Simulation summary

Compound, Space group, System, lab value, Method, Remark, Result
Rb2Zn(SO4)2·6H2O, P21/c, -, -, r2SCAN+U+rVV10, -, shear modulus 11 GPa; Young's modulus 29 GPa
K2NaInSb2, Cmce, -, -, DD-RSH-CAM with spin-orbit coupling, -, theoretical excess of the least direct gap over the band gap by DD-RSH-CAM 0.00 eV
Zr3N4, Pnma, -, Zr3N4 (I-43d): volume 10.94 Å³/atom (diffraction), HSE, -, volume 12.3 Å³ per atom
(101) CdBa2Te3 surface, Pnma, -, -, r2SCAN+rVV10, -, surface energy 0.48 J/m²
iron(III) oxychloride, Pmmn, -, -, r2SCAN+U+rVV10, -, largest atomic moment 3.89 μB; magnetisation 0.00 T; lead of parallel spins over the best other order -112 meV per magnetic atom
GaRhHf, P-62m, -, -, r²SCAN, -, magnetic moment 0.00 μB per atom
InRuLa3, Pm-3m, -, -, r²SCAN, -, volume 32.5 Å³ per atom
Sc2IrIn8, P4/mmm, -, -, r²SCAN, -, shear modulus 29 GPa; Young's modulus 77 GPa
Li2SiS3, Cmc21, "element: Li, temperature: 700, vacancies: 2", -, "PET-MAD, by classical dynamics", from a line fitted to a curved Arrhenius plot, "activation energy of Li's diffusion with 2% of its sites empty, in dynamics under a universal potential 0.81 eV"
(031) ordered PbZr0.75Ti0.25O3 surface, Pm, -, -, r²SCAN, -, surface energy 0.97 J/m²
CaCu5-type Fe5Y, -, -, -, r²SCAN, -, density 6.82 g/cm³; energy above competing phases 21 meV/atom; cohesive energy 4.57 eV/atom; states at Fermi level 0.81 per eV per atom
Ag3AsS4, Pmn21, -, -, r2SCAN+rVV10, -, magnetic moment 0.00 μB per atom
BaCd2Cl6, P-31m, -, -, diffusion Monte Carlo on cohesion (with LDA's fixed nodes), -, cohesive energy by diffusion Monte Carlo 3.14 eV per atom
ScTe5, Cmcm, -, -, rev-vdW-DF2, -, magnetic moment 0.00 μB per atom
Ni3Fe7, P4/mmm, -, -, r²SCAN, -, formation energy -0.04 eV per atom
NiAg2Cl4, Cmmm, -, -, HSE, the magnetic order is undecided, largest atomic moment 1.70 μB; magnetisation 0.00 T; lead of parallel spins over the best other order 0.0 meV per magnetic atom